Crystal; Symmetry; Case; Theory; Remark; Result; measured
BaSrHfTiO6; Pmmm; -; SevenNet-0 (machine-learned potential); without LO-TO splitting; highest optical phonon frequency at Γ 758 cm-1; -
alpha-lithium aluminate; -; uniaxial strain ∥ [0001]: -0.5%; RPBE; -; mean atomic volume 8.5 Å3/atom; unstrained LiAlO2 (P41212): volume = 10.52 Å³/atom (diffraction)